Formula & Symmetry & Theory & Cell volume per atom [Å³ per atom] & experiment \\
\hline
Y$_{11}$Pd$_4$Al$_9$ & Cmmm & DFT-r2SCAN & 22.6 & - \\
KCd$_4$As$_3$ & R$\bar{3}$m & r2SCAN+rVV10 & 25.8 & volume 25.91 Å³/atom (200 K, diffraction) \\
MgZn2Sb2 & P-3m1 & optB86b-vdW & 23.6 & - \\
Pd5Te2 & C2/m & DFT-r2SCAN & 17.5 & - \\